With SevenNet-0 (machine-learned potential), we obtain for HfZr2 in P6/mmm a V/N of 22.8 A^3/atom. Calculations on AsSe in Fm-3m with HSE06 yield a V/N of 21.0 A^3/atom. When AsSe (P21/c) is measured, the volume is 26.61 Å³/atom (diffraction). With SevenNet-l3i5 (machine-learned potential), we obtain for AgCuF3 in Pnma a V/N of 12.8 A^3/atom. Calculations on InLa5O12Sc2 in P1 with SevenNet-l3i5 (machine-learned potential) yield a V/N of 16.1 A^3/atom.